First-principles data

* cubic K2TeBr6 (space group Fm-3m): PET-OMAD-S (machine-learned potential) volume 33.3 A^3/atom [experiment: volume 34.47 Å³/atom (diffraction)]